Calculated properties

HfSeTe (space group F4̄3m, no. 216), (001) slab, 10.9 Å thick film; r²SCAN; electron affinity 5.08 eV
4Hb-TaSe2 (space group P63/mmc), V substituting for Ta (site 2 of 2), 25% V; r2SCAN+D3(BJ)-ATM (remark: doubtful); spin polarisation near the Fermi level 19.27 %; net spin moment of the cell 0.378 μB
Y5RuCu4 (space group P4/mmm), (101) surface, 10.0 Å film; r2SCAN+SOC (remark: doubtful: it includes the strain energy of another functional's geometry); surface energy 1.52 J/m²
MgAlInSnO₆ (space group R3, no. 146); r²SCAN (remark: doubtful); hole mass (harmonic mean over directions) 1.747 m_e
MnB (space group I4₁/amd, no. 141), substitutional Ti on the Mn site (Ti_Mn), 1 out of 16; PBEsol; density of states within about 0.4 eV of the Fermi level 0.720 states/eV per atom; spin polarisation near the Fermi level 24.15 %; net spin moment of the cell 20.75 μB; largest spin moment on one atom 1.615 μB
Pd₁₃Te₃ (space group Fd3̄m, no. 227); PBEsol; density of states within about 0.4 eV of the Fermi level 0.583 states/eV per atom
Co₃Ni₅Ge₈ (space group Pm, no. 6), substitutional Sb on the Ge site (Sb_Ge) (site 2 of 8), 1 out of 16; PBEsol; substitution energy 0.41 eV
CrNi14Ga (space group P4/mmm), neutral Ga-on-Ni antisite (site 2 of 5), 32-atom cell, from the pure elements; PBEsol; formation energy -1.32 eV
Y5NiSe4 (space group I4/m); PBEsol; formation energy -1.56 eV per atom
MnCo₂Al₃ (space group P4/mmm, no. 123), (110) slab, 8.0 Å thick film; PBEsol; surface energy 2.32 J/m²
In8Si3GeO4 (space group C2); OFR2 (remark: doubtful: it includes the strain energy of another functional's geometry); energy of mixing from In2GeO and In2SiO in the I-42d structure 0.286 meV/atom
CsRbTe (space group P4/nmm, no. 129), substitutional Se on the Te site (Se_Te), 1 out of 8; CAM-B3LYP; computed widest gap near the Fermi level 5.025 eV; computed gap between filled and empty levels 5.025 eV
Hf3NiGe2 (space group Pnma), (100) surface, 10.6 Å film; r2SCAN+rVV10; density of states within about 0.2 eV of the Fermi level 0.614 states/eV per atom
Mg₂Sc₆N (space group Fm3̄m, no. 225); MS-B86bl; density of states within about 0.4 eV of the Fermi level 0.975 states/eV per atom
Co₄PdSe₈ (space group I4̄m2, no. 119), substitutional Fe on the Co site (Fe_Co), 1 out of 8; LDA (remark: doubtful: it includes the strain energy of another functional's geometry); substitution energy 0.22 eV
AgAlO₂ (space group P6₃/mmc, no. 194), (101̄0) slab, 7.5 Å thick film; AM05; electron affinity 4.00 eV
Hg₂SiGeS₂ (space group Pc, no. 7); MS-B86bl (remark: doubtful: the gap is so narrow that the bands may be inverted); hole mass (harmonic mean over directions) 0.476 m_e
MgZnO₂ (space group P4/nmm, no. 129), (100) slab, 9.0 Å thick film; rigid-ion Morse (force field); surface energy 1.97 J/m²
rock-salt CdO; r2SCAN+D4; onset of strong absorption (10 per μm) 2.304 eV; reflectance at 589 nm 19.79 %; refractive index at 589 nm 2.535; extinction coefficient at 589 nm 0.380; refractive index at 193 nm 1.984; extinction coefficient at 193 nm 0.678 [expt.: refractive index 2.49 (at 671 nm, lithium light)]
Co₂₅Pb₂ (space group R3̄m, no. 166), far configuration; HSE06 (remark: doubtful: it includes the strain energy of another functional's geometry); interaction energy of the pair (negative for attraction) -0.772 eV
In₄Sn₅ (space group C2/m, no. 12), (010) slab, 4.8 Å thick film; PBEsol; computed band gap 0.00 eV
Pd₄Bi₄Te₃Se (space group R3, no. 146); PBEsol; density of states within about 0.4 eV of the Fermi level 0.425 states/eV per atom; energy of mixing from PdBiSe and PdBiTe in the P213 structure 8.374 meV/atom
CdIn₂S₂Se₂ (space group C2, no. 5), substitutional Cl on the S site (Cl_S), 1 out of 10; r²SCAN; lattice constant a 8.239 Å; lattice constant b 11.47 Å; lattice constant c 5.845 Å; mean distance from the doped site to its 3 nearest neighbours 2.706 Å; change in volume per atom 1.881 %
Y₂CrMnO₆ (space group P2₁/c, no. 14), (010) slab, 11.3 Å thick film; r2SCAN+rVV10 (remark: not the ground state); electron affinity 3.93 eV
TiSn₃S₆Se₂ (space group C2, no. 5); DD-PBE0+SOC; computed widest gap near the Fermi level 0.782 eV; computed gap between filled and empty levels 0.782 eV
TiW (space group R3, no. 146), substitutional Sc on the Ti site (Sc_Ti) (12-fold site), 1 out of 16; PBEsol; density of states within about 0.4 eV of the Fermi level 1.053 states/eV per atom
SrAu₂SiSe₄ (space group I222, no. 23); BEEF-vdW; computed widest gap near the Fermi level 1.010 eV; computed gap between filled and empty levels 1.010 eV
Al₇GaN₄P₄ (space group P1, no. 1); r²SCAN; mean electron effective mass 0.42 electron masses
Ti3MoRu2 (space group P4/mmm); HSE06; density of states within about 0.2 eV of the Fermi level 0.517 states/eV per atom
TiMo₂TaS₈ (space group P6̄m2, no. 187), substitutional Sb on the Mo site (Sb_Mo), 1 out of 6; HSE06; density of states within about 0.4 eV of the Fermi level 0.298 states/eV per atom
InGaS₂ (space group P2₁/m, no. 11); vdW-DF3-opt1; computed smallest direct gap 1.239 eV
KCaAs (space group P4/nmm, no. 129); HSE06; computed band gap 2.03 eV